{"formula": "Rh2CoNiTi3Al", "sg": "Amm2", "xc": "LDA", "remark": "doubtful: it includes the strain energy of another functional's geometry", "formation energy referenced to the P4/mmm phases of Rh₂CoNiAl₄ and Rh₂CoNiTi₄ [meV per atom]": -9.125}
{"formula": "Cu3Ni", "sg": "Pm-3m", "xc": "PET-OMat-S (machine-learned potential)", "Hill shear modulus [GPa]": 58.63, "Young's modulus E in the Hill approximation [GPa]": 156.4, "ΔE_mix vs. Fm3̄m Ni and Fm3̄m Cu [meV per atom]": 9.014, "Poisson's ratio νH in the Hill approximation": 0.334, "polycrystalline longitudinal sound velocity [km/s]": 5.111, "shear sound speed (polycrystalline) [km/s]": 2.550}
{"formula": "AlScGaN₃", "sg": "I4mm", "xc": "PBEsol", "unit-cell parameter a [Å]": 3.043, "unit-cell parameter c [Å]": 12.61, "mass density [g cm⁻³]": 5.223, "average nearest-neighbour interatomic distance [Å]": 2.030, "closest atom–atom distance [Å]": 1.986}
{"formula": "rhombohedral germanium monoselenide", "case": "2D sheet, 2-layer-thick film", "xc": "rev-vdW-DF2", "remark": "doubtful", "electron affinity χ [eV]": 4.7, "experimental value": "GeSe (Pnma): electron affinity 4.27 eV (ionisation energy less the band gap)"}
{"formula": "AuAg", "sg": "Pmmn", "case": "(010) slab, 12.1 Å slab", "xc": "rSCAN", "N(E) within ~0.2 eV of EF [states/eV per atom]": 0.301}
{"formula": "scandium tantalate (ScTaO₄)", "sg": "Cmc2₁", "xc": "LDA", "remark": "doubtful", "electron effective mass m* [m_e]": 2.00}
{"formula": "MnNiSeTe", "sg": "P3m1", "case": "(112̄0) slab, 7.8 Å slab", "xc": "PBE", "remark": "doubtful", "magnetic moment [Bohr magnetons per atom]": 0.8}
{"formula": "Ga₃N₂As", "sg": "Imm2", "xc": "MACE-MPA-0 (machine-learned potential)", "formation enthalpy [eV per atom]": -0.2}
{"formula": "Zn₂CdS₃", "sg": "Cmc2₁", "xc": "Stillinger-Weber (force field)", "volume per atom [Å3/atom]": 21}
{"formula": "ordered Al₀.₈₇₅In₀.₁₂₅P₀.₇₅As₀.₂₅", "sg": "C2", "case": "Ru substitutional on Al (site 4 of 4), 1/14 substitution", "xc": "B3LYP", "remark": "doubtful", "total magnetization of the cell [Bohr magnetons]": 0.999, "largest atomic spin magnetic moment [Bohr magnetons]": 0.629}
{"formula": "wurtzite magnesium sulphide", "sg": "P6₃mc", "case": "neutral interstitial Mg, S-rich chemical potentials, 36 atoms per supercell, biaxial ε∥ = +1.6% in (0001)", "xc": "LDA", "remark": "doubtful: it includes the strain energy of another functional's geometry", "energy of formation [eV]": 6.3}
{"formula": "PtNi₄", "sg": "C2/m", "xc": "EAM (force field)", "volume per atom [Å3/atom]": 11}